DFT results

1. Fe3Cr3O8 (Pmma): r²SCAN+U calculated band gap E_g 0.57 eV
2. CaHf₃S₆F₂ (#166): r²SCAN+rVV10 cell volume per atom 20.5 Å³ per atom
3. Rb₂NaLaP₂ (rubidium sodium lanthanum phosphide) (#72): r²SCAN D_calc 3.19 g cm⁻³, formation energy with respect to competing phases 24 meV atom⁻¹, cohesive energy per atom 3.03 eV atom⁻¹
4. AgYSe₂ (silver yttrium selenide) (#164), element: Ag: r²SCAN+rVV10, harmonic r2SCAN wavenumber of the lowest Γ-point optical phonon (negative when imaginary) 47 1/cm, highest q = 0 phonon frequency from the analytic part of the r2SCAN dynamical matrix 208 1/cm, lowest cell-doubling phonon frequency (r2SCAN, negative if imaginary) 28 1/cm, softest unstable phonon frequency calculated with the r2SCAN functional (negative, or 0 if there is none) 0 1/cm, maximum phonon frequency (r2SCAN) 243 1/cm, average phonon frequency (r2SCAN) 119 1/cm
5. RhTe₂ (rhodium telluride) (#205): PBEsol D_calc 8.95 g cm⁻³, DOS(E_F) 0.67 per eV per atom; vs observed: density 8.84 g/cm³ (pyrite, polycrystal)
6. MgNiF₄ (magnesium nickel fluoride) (#65): r²SCAN+U E_form -3.08 eV atom⁻¹
7. NpTe₂ (neptunium telluride) (#71): r²SCAN magnetic moment 0.00 μ_B/atom
8. BaWO₄ (barium tungsten oxide) (#125): PBEsol cell volume per atom 16.4 Å³ per atom
9. CsMnCl₃ (cesium manganese chloride) (#166): r²SCAN+rVV10 D_calc 3.62 g cm⁻³, formation energy with respect to competing phases -24 meV atom⁻¹, cohesive energy per atom 3.67 eV atom⁻¹; vs observed: density 3.48 g/cm³ (CsMnCl3 I (rhombohedral, 9-layer), immersion)
10. Cs₂ZnMn₂S₄ (cesium zinc manganese sulfide) (#134): r²SCAN+rVV10 D_calc 4.09 g cm⁻³, formation energy with respect to competing phases 36 meV atom⁻¹, cohesive energy per atom 3.75 eV atom⁻¹
11. shandite-type Rh₃Sn₂S₂: r²SCAN shear modulus 55 GPa, E-modulus 143 GPa
12. EuZrSiO₅ (#15): r²SCAN (remark: the magnetic order is undecided) magnetic moment 0.88 μ_B/atom
13. Cs₂KYBr₆ (cesium potassium yttrium bromide) (#84): HSE06 calculated band gap E_g 5.35 eV
14. NaGe₃P₃ (#26): r²SCAN cell volume per atom 22.8 Å³ per atom; vs observed: volume 22.51 Å³/atom (93 K, diffraction)
15. PbFCl-type YSF: PBE bulk modulus B 105 GPa
16. Pd₆ZnSi₂ (palladium zinc silicide) (#189): r²SCAN magnetic moment 0.00 μ_B/atom